Calculations on Fe2 Li2 O5 Ti1 in P1 with r2SCAN+U yield a cell volume per atom of 9.2 Å³/atom. With DFT-r2SCAN, we obtain for Hf2 N1 Sn1 Zr1 in Cmcm a cell volume per atom of 17.8 Å³/atom. Calculations on CaMnHf2N4 in Cmcm with DFT-r2SCAN yield a cell volume per atom of 12.6 Å³/atom. With r2SCAN+rVV10, we obtain for C18H14FNO4 in P21 a cell volume per atom of 9.1 Å³/atom. With DFT-r2SCAN, we obtain for VFe14Al in Cmmm a cell volume per atom of 11.9 Å³/atom. Calculations on C4H4AgF4N2NbO in Cmce with r2SCAN+rVV10 yield a cell volume per atom of 11.8 Å³/atom. Experiment gives it a volume of 12.34 Å³/atom (296 K, diffraction). Calculations on B8 Sc3 Zr1 in P6/mmm with DFT-r2SCAN yield a cell volume per atom of 10.1 Å³/atom. With DFT-r2SCAN, we obtain for HfIrGa5 in P4/mmm a cell volume per atom of 16.9 Å³/atom. With DFT-r2SCAN, we obtain for Mn1 Mo1 V4 in P4/mmm a cell volume per atom of 13.4 Å³/atom. Calculations on O2 Pb1 S2 Sr1 Zn2 in P3m1 with DFT-r2SCAN yield a cell volume per atom of 19.3 Å³/atom. With DFT-r2SCAN, we obtain for LaPt4Au in F-43m a cell volume per atom of 18.5 Å³/atom. Calculations on Bi2 In2 K3 in Immm with r2SCAN+rVV10 yield a cell volume per atom of 38.9 Å³/atom. Calculations on As2 Hf1 Mn1 in P-3m1 with DFT-r2SCAN yield a cell volume per atom of 19.0 Å³/atom. With DFT-r2SCAN, we obtain for Ca1 Ga1 Si1 in P63/mmc a cell volume per atom of 21.5 Å³/atom. With DFT-r2SCAN, we obtain for Fe1 Ir2 Ti1 in P4/mmm a cell volume per atom of 13.9 Å³/atom. Calculations on Fe1 O15 Sr5 Ti4 in C2/m with r2SCAN+U yield a cell volume per atom of 11.9 Å³/atom. Calculations on As1 Au2 Cs1 S4 in I222 with r2SCAN+rVV10 yield a cell volume per atom of 27.9 Å³/atom. With r2SCAN+rVV10, we obtain for Br6 Cd1 Cs2 H2 in C2/m a cell volume per atom of 30.4 Å³/atom. Calculations on As4 Rh4 Ti1 Zr2 in Pm with DFT-r2SCAN yield a cell volume per atom of 17.0 Å³/atom. With r2SCAN+rVV10, we obtain for C18H26N4O10S2 in P-1 a cell volume per atom of 8.8 Å³/atom. With DFT-r2SCAN, we obtain for Ag1 F6 Pd1 Sr1 in P-31c a cell volume per atom of 15.0 Å³/atom. Calculations on Cu2 Pd6 Zn1 in Fmmm with DFT-r2SCAN yield a cell volume per atom of 13.9 Å³/atom. With DFT-r2SCAN, we obtain for As1 Au3 Ba2 Sn4 in P-4m2 a cell volume per atom of 26.7 Å³/atom. Calculations on Au1 Hg1 I6 Rb2 in C2/m with r2SCAN+rVV10 yield a cell volume per atom of 41.1 Å³/atom.